Calculated properties

## Al2TeSe4 [I4/m]
PET-OMat-S (machine-learned potential) results
C44: 20.14 GPa
Hill-averaged Poisson ratio: 0.080
polycrystalline P-wave velocity: 3.270 km/s
polycrystalline transverse sound velocity: 2.210 km/s
θ_D from elastic constants: 234.9 K

## SnCaN₂O₈ [C2/m]
HSE results
remark: without LO-TO splitting
highest optical phonon frequency at Γ: 1177 cm^-1

## TiVCN [R3m], at 2.5 GPa
HISS results
remark: without LO-TO splitting
highest optical phonon frequency at Γ: 767 cm^-1

## K2CdZnP2 [P-6m2]
GGA-PBEsol results
shear modulus (VRH average): 24.05 GPa
isotropic Young's modulus in the Voigt–Reuss–Hill (VRH) scheme: 59.16 GPa
C11: 108.2 GPa
C12: 39.96 GPa
C13: 10.78 GPa

## ZrRb₂ClBr₅ [I4mm]
GGA-PBEsol results
average electronic part of the relative permittivity: 3.550
long-wavelength index of refraction (isotropic average): 1.884
refractive index difference n_e − n_o: -0.032

## TaAl2 [Cmmm]
r²SCAN results
average volume per atom: 16 Å3/atom

## CuInTe2 [I-42d]
r²SCAN results
average volume per atom: 30 Å3/atom
measured: volume = 29.33 Å³/atom (diffraction)

## SnOsBe [I4mm]
LAK results
electron band mass: 0.48 m₀

## hcp indium, relaxed from Cmcm
GGA-PBEsol results
bulk modulus: 43 GPa
measured: In (fct, I4/mmm): bulk modulus = 41.1 GPa

## Al₃P₂As [C222], at 1.5 GPa
r²SCAN results
average volume per atom: 21 Å3/atom

## SnSc₂O₅ [Cmc2₁]
r²SCAN results
hole effective mass m_h* harmonically averaged over directions: 4.502 m₀

## Sb₃AlNAs₃ [Cm], same cell size and shape as In₃AlNAs₃
LDA results
calculated band gap: 0.0 eV

## Al₂Ga₃N₄P [Cm]
r²SCAN results
unit-cell parameter a: 10.86 Å
lattice parameter b: 3.285 Å
cell parameter along the c axis: 8.046 Å
ρ: 4.691 g/cm3
average nearest-neighbor distance: 1.967 Å
lattice parameter β (conventional cell): 120.3 degrees

## Ru2NiAl3 [P-3m1], at 7.5 GPa
HSE12s results
calculated band gap: 0.0 eV

## ZnBaAsH [P4/nmm]
GGA-PBEsol results
heat of formation: -0.7 eV/atom

## RuCoNbSi₂ [I-4m2]
HSE12 results
remark: doubtful: the cells may be in different spin or electronic states, so their differences needn't come from the stated change
lowest ω_opt(Γ) (< 0 if imaginary): 88.25 cm^-1